{"compound": "Al2InPAs2", "space_group": "Cm, no. 8", "method": "MN15-L", "remark": "doubtful", "CBM effective mass [m₀]": 0.33}
{"compound": "SnCuRhMg", "space_group": "F-43m, no. 216", "method": "rev-vdW-DF2", "lowest zone-center optical phonon frequency (negative if imaginary) [cm^-1]": 101.0}
{"compound": "Ag2CaSeTe", "space_group": "P3m1, no. 156", "method": "r²SCAN", "CBM effective mass [m₀]": 0.14}
{"compound": "Sn2Ge9Pb", "space_group": "P3m1, no. 156", "method": "SevenNet-0 (machine-learned potential)", "lowest zone-center optical phonon frequency (negative if imaginary) [cm^-1]": 19.10}
{"compound": "Hg3ZnS4", "space_group": "P-43m, no. 215", "method": "Stillinger-Weber (force field)", "V/N [Å³ per atom]": 23.8}
{"compound": "AgLi3Cl4", "space_group": "I-42m, no. 121", "method": "SevenNet-0 (machine-learned potential)", "E_form [eV atom⁻¹]": -1.55}
{"compound": "InRbGeBr6", "space_group": "P312, no. 149", "method": "PBEsol", "E_form [eV atom⁻¹]": -1.10}
{"compound": "Au2GaScO6", "space_group": "P2/m, no. 10", "method": "PBEsol", "remark": "without LO-TO splitting", "highest Γ-point phonon frequency [cm^-1]": 784}
{"compound": "MgO (magnesium oxide)", "system": "+1% uniaxial strain along [001]", "method": "rigid-ion Morse (force field)", "V/N [Å³ per atom]": 9.6, "experiment": "unstrained MgO (Fm-3m): volume = 9.34 Å³/atom (296 K, diffraction)"}
{"compound": "ErSeF", "space_group": "P4/nmm, no. 129", "method": "PBEsol", "ρ_calc [g/cm3]": 8.588, "nearest-neighbor distance averaged over all atoms [Å]": 2.582, "unit cell dimension a [Å]": 3.821, "unit cell dimension c [Å]": 7.024, "average of the 13 shortest interatomic distances from the Se site [Å]": 3.125}
{"compound": "Zn6Pd3Ti2Zr", "space_group": "Imm2, no. 44", "method": "r²SCAN+D3(BJ)", "V/N [Å³ per atom]": 14.7}
{"compound": "K2NiF4-type ZrBa2O4", "system": "+4.5% shear strain between [110] and [001]", "method": "r²SCAN", "E_strain [meV atom⁻¹]": 4.890, "shearing stress (τ) [GPa]": 2.064}
{"compound": "Zn4SSe3", "space_group": "P3m1", "system": "-1.5% biaxial strain in the (0001) plane, other dimensions held", "method": "r²SCAN+SOC", "E_strain [meV atom⁻¹]": 5.154, "mean in-plane stress σ∥ (positive = tensile) [GPa]": -2.590}
{"compound": "MoV3Si2", "space_group": "Fmm2, no. 42", "system": "on the lattice of Ta3MoSi2", "method": "HSE06", "electronic density of states near the Fermi level (within about 0.2 eV) [states/eV per atom]": 0.643}
{"compound": "CdB2O4", "space_group": "Cccm", "method": "r²SCAN+D3(BJ)", "E_form [eV atom⁻¹]": -2.15}
{"compound": "Ga4MgAgLa", "space_group": "P4/mmm, no. 123", "method": "PBEsol", "K0 [GPa]": 67}
{"compound": "GaScN2", "space_group": "P2/m, no. 10", "system": "-2.4% biaxial strain in the (100) plane", "method": "HSE06", "lowest zone-center optical phonon frequency (negative if imaginary) [cm^-1]": 97.74}
{"compound": "Mo3S2SeTe3", "space_group": "Cm, no. 8", "system": "at 2 GPa", "method": "HSE06+D3(BJ)", "calculated band gap [eV]": 1.01}
{"compound": "PtS2Cl6", "space_group": "P-1, no. 2", "system": "at 2 GPa", "method": "HSE06+D3(BJ)", "calculated band gap [eV]": 3.05}
{"compound": "AlRuW", "space_group": "P3112, no. 151", "method": "WC", "electronic density of states near the Fermi level (within about 0.2 eV) [states/eV per atom]": 0.640}
{"compound": "La2SeSCl2", "space_group": "Pmn21, no. 31", "method": "HSE06", "longitudinal sound velocity vl (polycrystalline) [km/s]": 4.495, "transverse elastic wave velocity in the polycrystal [km/s]": 2.422, "Debye characteristic temperature from elastic data [K]": 277.2}
{"compound": "AlGa3PSb3", "space_group": "Cm, no. 8", "system": "-2% biaxial strain in the (010) plane", "method": "PBEsol", "lowest zone-center optical phonon frequency (negative if imaginary) [cm^-1]": 42.64}
{"compound": "α-PdTi", "method": "HSE06", "remark": "without LO-TO splitting", "highest Γ-point phonon frequency [cm^-1]": 245}
{"compound": "InAlAg2MgSr", "space_group": "C2/m, no. 12", "method": "HSE06", "V/N [Å³ per atom]": 24.0}